Computed values

Compound & Space group & System & Method & Remark & Result & measured \\
\hline
Sc3PdNi2 (110) surface & P4/mmm, #123 & 9.0 Å slab & SCAN+rVV10 & doubtful: it includes the strain energy of another functional's geometry & γ_surf 1.54 J/m2 & - \\
In5Ga2P3Sb4 & Cm, #8 & In_i^0, pure-element reservoirs, 42-atom supercell & r2SCAN meta-GGA & - & E_form 1.10 eV & - \\
Be2SbN3 & Cmc21, #36 & - & DFT (PBEsol) & - & Voigt–Reuss–Hill shear modulus 118.1 GPa; Hill-averaged Young's modulus 288.1 GPa; Poisson's ratio νH in the Hill approximation 0.220; longitudinal wave speed cL in a polycrystal 7.939 km s⁻¹; speed of sound (shear waves, polycrystal) 4.756 km s⁻¹; elastic Debye temperature θD 736.1 K & - \\
Y4GaAsS2 & P2/m & Cl substituting for S (site 2 of 2), 1 in 8 & HSE06 hybrid DFT & - & substitutional energy 1.30 eV & - \\
PdAsS & P213 & (001) surface, 5.9 Å film & v2-sregTM & - & E_vac − EF 5.13 eV & - \\
GeSi7 & Pmma & Ga substituting for Si (site 4 of 5), 1 in 28 & SCAN & doubtful: it includes the strain energy of another functional's geometry & substitutional energy 0.76 eV & - \\
ZrMn3In6 & Pm, #6 & - & r2SCAN meta-GGA & - & average bond length from Mn to its 12 closest atoms 3.056 Å; average bond length from Zr to its 12 closest atoms 3.119 Å & - \\
ScGa5Al2N8 & Cm, #8 & Fe_Ga (site 5 of 5), 1 out of 10 & r2SCANh & - & theoretical largest Eg near the Fermi energy 2.767 eV; theoretical electronic gap between occupied and empty levels 2.767 eV; cell spin magnetic moment 5 Bohr magnetons; highest spin magnetic moment among all atomic sites 3.857 Bohr magnetons & - \\
In2AlAs3 (010) surface & Imm2, #44 & 6.3 Å slab & HSE06@PBE & - & ionization potential (IP) 5.35 eV & - \\
In2Al3P5 & Cm & neutral Al vacancy (site 2 of 3), 30-atom cell & DFT (PBEsol) & doubtful: the moment doesn't fit the electron count, so bands are partly filled on this k-mesh & cell spin magnetic moment 1.375 Bohr magnetons; highest spin magnetic moment among all atomic sites 0.184 Bohr magnetons & - \\
CuSiO3 & Pmma, #51 & Sb_Cu, 1 out of 8 & LDA+U & not the ground state & theoretical largest Eg near the Fermi energy 1.579 eV; theoretical electronic gap between occupied and empty levels 0.000 eV & undoped CuSiO3 (dehydrated dioptase, R-3): band gap 3.52 eV (powder, 300 K, UV-VIS reflectance) \\
Sc3AgIn2 (110) surface & P4/mmm, #123 & 4.7 Å slab & DFT (PBEsol) & - & E_vac − EF 3.66 eV & - \\
Mn3ZnF8 & C222, #21 & - & PBEsol+DMFT & not the ground state & largest persistent d-electron local moment in the paramagnet 4.925 Bohr magnetons; maximum equal-time d-shell moment 4.932 Bohr magnetons & - \\
Sr2ZnPAs & - & (100) film, about 14 Å thick (on the ordered crystal's own axes) & HSE06 hybrid DFT & - & theoretical min. direct gap 1.126 eV & - \\
HfB (001) surface & Cmcm, #63 & 11.2 Å slab & DFT (PBEsol) & - & γ_surf 2.96 J/m2 & - \\
Ba2Mn2As2O & C2/m & neutral As vacancy, 28-atom cell & DFT (PBEsol) & doubtful: the moment doesn't fit the electron count, so bands are partly filled on this k-mesh & cell spin magnetic moment 0.536 Bohr magnetons; highest spin magnetic moment among all atomic sites 3.328 Bohr magnetons & - \\
Co7Cu3 & Amm2, #38 & - & EAM (force field) & - & elastic Debye temperature θD 397.9 K & - \\
Al7P6As & Imm2 & neutral P vacancy (site 1 of 3), 28-atom cell & SCAN+rVV10 & doubtful & cell spin magnetic moment 0.333 Bohr magnetons; highest spin magnetic moment among all atomic sites 0.027 Bohr magnetons & - \\
TiMo3 (010) surface & Cmmm, #65 & 4.5 Å slab & r2SCAN+SOC & doubtful & D(E) averaged from about 0.2 eV below to about 0.2 eV above EF 1.201 states/eV per atom & - \\
NaGaO2 & - & (010) slab, around 7 angstroms thick, outermost sodium swapped out for silver & HISS & - & theoretical E_gap 3.32 eV & - \\
ScGa2AlO6 & C2/c & - & r2SCAN meta-GGA & - & volume per atom 10.7 A^3/atom & - \\
Hg4S3Se & Pmn21, #31 & - & r2SCAN meta-GGA & - & volume per atom 27.0 A^3/atom & - \\
HfWTi3C5 & R3m, #160 & - & r2SCAN meta-GGA & - & D(E) averaged from about 0.4 eV below to about 0.4 eV above EF 0.227 states/eV per atom & - \\
Ti5Mo (110) surface & P-1, #2 & 7.9 Å slab & DFT-LDA & - & D(E) averaged from about 0.2 eV below to about 0.2 eV above EF 1.639 states/eV per atom & - \\